Within r2SCAN meta-GGA, PbSrTi2O6 [P4/mmm, no. 123] (remark: doubtful) is found to have a me* of 0.67 m₀.
Within DFT (PBE), A15 V3Ge (ε_[001] = +1.5%, uniaxial) is found to have a density ρ of 6.896 g cm⁻³, a mean NN distance of 2.432 Å, a minimum first-shell distance around Ge of 2.659 Å, a longest Ge bond length in the first coordination shell of 2.683 Å and an average Poisson strain of -0.544 %.
Within DFT-LDA, Sn4HfGe3 [P3m1, no. 156] is found to have a formation energy per atom of 0.27 eV/atom.
PtNi4Al5 [P4/mmm] was studied in r2SCAN meta-GGA, where its average volume per atom equals 12.3 Å³/atom.
fluorite zirconium(IV) oxide was studied in DFT (PBEsol), where its Poisson's ratio (Hill) equals 0.307, its polycrystalline longitudinal sound velocity equals 8.003 km s⁻¹, its transverse elastic wave velocity in the polycrystal equals 4.223 km s⁻¹ and its elastic-constant Debye temperature TD equals 636.8 K. When ZrO2 (Fm-3m) is measured, the Poisson's ratio is 0.31 (cubic, 298 K). When ZrO2 (phase not stated) is measured, the longitudinal speed of sound is 7020 m/s (ceramic, sample density 5.70 g/cm3) and the transverse speed of sound is 3660 m/s (ceramic, sample density 5.70 g/cm3).
Within PBE+U, SrVOF4 [Fdd2] is found to have a magnetic moment of 0.14 μ_B/atom.
Cu2ZnSiO4 [P-3m1, no. 164] was studied in DFT (PBEsol), where its formation energy per atom equals -1.05 eV/atom.
MgCd3Se4 [Amm2, no. 38] (ε_[100] = -3%, uniaxial) was studied in revPBE, where its average volume per atom equals 29.6 Å³/atom.
orthorhombic silicon(IV) selenide was studied in PBE+D3, where its average volume per atom equals 28.6 Å³/atom. Experimentally, SiSe2 (Ibam) has a volume of 28.25 Å³/atom (diffraction).
Ta3V [P2/m] (-1.6% biaxial strain in the (001) plane) was studied in DFT (PBEsol), where its longest Ta bond length in the first coordination shell equals 3.359 Å and its lattice strain Δd/d0 of the (001) planes equals 1.844 %.
Within DFT (PBEsol), Co3NiGe4 [R3] (-0.8% biaxial strain in the (0001) plane) is found to have an average volume per atom of 11.9 Å³/atom.
Within MACE-MPA-0 (machine-learned potential), NbTaC2 [P4/mmm] is found to have a lowest optical-branch frequency at the BZ center (negative for an imaginary mode) of 139.9 cm-1.
Mo2CrN3 [Cmc2_1, no. 36] (+1.2% (001) biaxial strain) was studied in DFT (PBEsol), where its longest Mo bond length in the first coordination shell equals 2.180 Å and its lattice strain Δd/d0 of the (001) planes equals -0.808 %.
Within GFN1-xTB (tight binding), InAl2P3 [P3m1, no. 156] (-3.6% equibiaxial strain in (0001), other strain components zero) is found to have a strain energy per atom of 33.54 meV per atom and a ⟨σ∥⟩ (tension positive) of -7.025 GPa.
Within DFT (PBEsol), Si2GeC [P-4m2, no. 115] (uniaxial strain ∥ [110]: +1.6%, transverse dimensions constant) is found to have a mean NN distance of 2.075 Å, a minimum first-shell distance around Ge of 2.332 Å and a longest Ge bond length in the first coordination shell of 2.332 Å.
Within r2SCAN meta-GGA, titanium(III) nitride [P6_3/mmc, no. 194] is found to have an average volume per atom of 9.8 Å³/atom. In experiments on TiN (Fm-3m), the volume is 9.51 Å³/atom (diffraction).
Within MACE-MPA-0 (machine-learned potential), Ti4Y2O9 [R3] is found to have a formation energy per atom of -3.10 eV/atom.
CuAu-ordered Ga2AsP (-4.5% (001) biaxial strain) was studied in PBE+D3(BJ), where its average volume per atom equals 20.5 Å³/atom.
CdHgS2 [P-4m2] (on the lattice of CdHgSe2) was studied in DFT (PBEsol) (remark: doubtful), where its second-order elastic constant C44 equals 23.08 GPa, its Poisson's ratio (Hill) equals 0.260, its polycrystalline longitudinal sound velocity equals 3.133 km s⁻¹, its transverse elastic wave velocity in the polycrystal equals 1.784 km s⁻¹ and its elastic-constant Debye temperature TD equals 192.9 K.
Within PET-MAD-S 1.6+D3(BJ) (machine-learned potential), InAlPAs [P3m1, no. 156] is found to have a second-order elastic constant C44 of 27.36 GPa, a Poisson's ratio (Hill) of 0.291, a Vickers hardness predicted by an empirical model of 5.005 GPa, a polycrystalline longitudinal sound velocity of 5.119 km s⁻¹, a transverse elastic wave velocity in the polycrystal of 2.778 km s⁻¹ and an elastic-constant Debye temperature TD of 320.2 K.
Hf2ZrTiN4 [C2/m] (+3% shear strain between [001] and [010]) was studied in r2SCAN meta-GGA, where its mean NN distance equals 2.201 Å, its minimum first-shell distance around Zr equals 2.252 Å and its longest Zr bond length in the first coordination shell equals 2.293 Å.
CaZn2PAs [P2/m, no. 10] was studied in DFT (PBEsol), where its formation energy per atom equals -0.37 eV/atom.
InScGaAlO6 [R3, no. 146] (ε_[0001] = -0.75%, uniaxial) was studied in DFT (PBEsol), where its average Poisson strain equals 0.181 %.
HfZrCo6B [P4mm, no. 99] (-1.2% (100) biaxial strain) was studied in PET-OMat-S (machine-learned potential), where its strain energy per atom equals 4.116 meV per atom and its ⟨σ∥⟩ (tension positive) equals -4.645 GPa.
Pt4Mn3Al [Im-3m, no. 229] (lattice parameters set to Ni4Mn3Al values) was studied in DFT (PBE), where its magnetic moment equals 1.37 μ_B/atom.
Ga2AlP2As [P3m1, no. 156] was studied in r2SCAN meta-GGA, where its formation energy per atom equals -0.56 eV/atom.
Within r2SCAN meta-GGA, CdZn3O4 [P4/mmm, no. 123] is found to have an average volume per atom of 10.7 Å³/atom.
HfNb3WC5 [R3m] (+1% biaxial strain in the (0001) plane) was studied in DFT (PBE), where its density of electronic states g(E) within roughly 0.2 eV on either side of the Fermi level equals 0.307 states/eV per atom.
Within DFT-LDA, HfCrN2 [P-6m2, no. 187] (lattice parameters set to HfTiN2 values) is found to have a density of electronic states g(E) within roughly 0.2 eV on either side of the Fermi level of 0.493 states/eV per atom, a spin polarisation near the Fermi level of 33.67 % and a maximum site-projected spin moment of 2.032 Bohr magnetons.
Within DFT (PBEsol), Hg2SeTe [R3m, no. 160] (lattice parameters set to Cd2SeTe values) is found to have a lowest optical-branch frequency at the BZ center (negative for an imaginary mode) of 17.34 cm-1.
Within SevenNet-l3i5 (machine-learned potential), SrCdZnAs2 [P3m1, no. 156] (+2% (0001) biaxial strain) is found to have a lowest optical-branch frequency at the BZ center (negative for an imaginary mode) of 58.74 cm-1.
Within DFT (PBEsol), 15R-zinc monosulfide [R3m, no. 160] is found to have an average volume per atom of 19.2 Å³/atom. When it is measured, the volume is 19.85 Å³/atom (15-layer polytype, diffraction).